First-principles data

formula, symmetry, case, theory, remark, result, experiment
Ti3Cu, "Pm-3m, #221", "vanadium on the titanium site, 1 in 24", GGA-PBEsol, -, density of states N(E) averaged over approximately EF ± 0.4 eV 1.435 states/eV per atom, -
Cd7HgS7Se, R3m, "neutral Cd vacancy (site 7 of 7), 48-atom cell", GGA-PBEsol, doubtful, cell spin magnetic moment 0.134 Bohr magnetons; highest spin magnetic moment among all atomic sites 0.068 Bohr magnetons, -
stishovite (SiO2), "P42/mnm, #136", "rhenium on the silicon site, 1 in 16", vdW-DF-cx, -, calculated maximum bandgap in the neighbourhood of the Fermi energy 2.347 eV; calculated E_gap (HOMO-LUMO) 0.222 eV, "undoped SiO2 (P42/mnm): optical gap 8.75 eV (single crystal, 290 K, optical absorption threshold)"
AgZn2BO4, I-42m, -, LDA, -, calculated lowest direct band-gap energy E_dir 1.309 eV, -
ZrP2O6F2, -, "neutral missing phosphorus atom in a sheet, 33-atom cell", r²SCAN+D3(BJ)-ATM, -, VBM depth below vacuum 6.79 eV, -
AgMnO2, "C2/m, #12", "neutral missing manganese atom, 36-atom cell, from the pure elements", SCAN+rVV10, not the ground state; doubtful: it includes the strain energy of another functional's geometry, formation energy E_f 3.95 eV, -
Ba3LaS4 (010) surface, "P2/c, #13", 8.7 Å film, r²SCAN, -, calculated band gap Eg 0.00 eV, -
Y3ScO6, "R-3, #148", "arsenic on the scandium site (site 1 of 2), 1 in 4", r²SCAN, -, ΔE_sub 8.10 eV, -
Ti4AuInN2, "P-6m2, #187", "neutral missing nitrogen atom, 32-atom cell, from the pure elements", GGA-PBEsol, -, formation energy E_f 4.84 eV, -
ThS2 (111) surface, "Fm-3m, #225", 11.4 Å film, r²SCAN, -, calculated band gap Eg 2.91 eV, -
Pd5Se2 (001) surface, "C2/c, #15", 8.2 Å film, GGA-PBEsol, -, E_vac − EF 4.89 eV, -
Sc6FeSe2, P-62m, "(10-10) surface, 6.3 Å film", r²SCAN, -, γ_surf 0.75 J m⁻², -
Pd2CuIn, "P4/mmm, #123", "neutral interstitial boron, 32-atom cell", r²SCAN, -, largest host-atom relaxation distance 0.166 Å, -
Zr5Al3, I4/mcm, -, MS-PBEl, -, density of states N(E) averaged over approximately EF ± 0.4 eV 1.075 states/eV per atom, -
Zr2NiCu, P21/m, "(100) surface, 9.9 Å film", GGA-PBEsol, -, γ_surf 2.12 J m⁻², -
Bi2STeI2, -, "neutral Bi vacancy (next to 3 I, 2 S and 1 Te) in a sheet, 36-atom cell, from the pure elements", HSE, -, formation energy E_f 2.24 eV, -
NiCu, R-3m, -, r²SCAN, -, density of states N(E) averaged over approximately EF ± 0.4 eV 0.805 states/eV per atom; spin polarization around the Fermi energy -53.85 %; highest spin magnetic moment among all atomic sites 0.694 Bohr magnetons, -
In2Ga2Al3N7, "Cm, #8", "germanium on the aluminum site (site 3 of 3), 1 in 6", HSE, doubtful: it includes the strain energy of another functional's geometry, ΔE_sub 4.04 eV, -
Sb2SeS3, "Cm, #8", -, r²SCAN+D4, doubtful: it includes the strain energy of another functional's geometry, formation energy referenced to the C2/m phases of SbSe2 and SbS2 -1.462 meV atom⁻¹, -
RhPt3 (110) surface, "P4/mmm, #123", 3.9 Å film, TASK, -, density of states N(E) averaged over approximately EF ± 0.2 eV 1.398 states/eV per atom, -
KFeAs, "P4/nmm, #129", -, r²SCAN, doubtful: it includes the strain energy of another functional's geometry, heat of formation -0.17 eV atom⁻¹, -
MnFeCo2Ni4, "P-4m2, #115", "gold on the nickel site (next to 4 Co, 2 Fe, 2 Mn and 4 Ni), 1 in 16", SevenNet-0 (machine-learned potential), -, ΔE_sub 0.84 eV, -
Mg3Y2Cu, "R-3m, #166", "neutral missing copper atom, 24-atom cell, from the pure elements", LDA+SOC, doubtful: it includes the strain energy of another functional's geometry, formation energy E_f 0.83 eV, -
PtAgCu2, "R-3m, #166", -, r²SCAN, -, density of states N(E) averaged over approximately EF ± 0.4 eV 0.345 states/eV per atom, -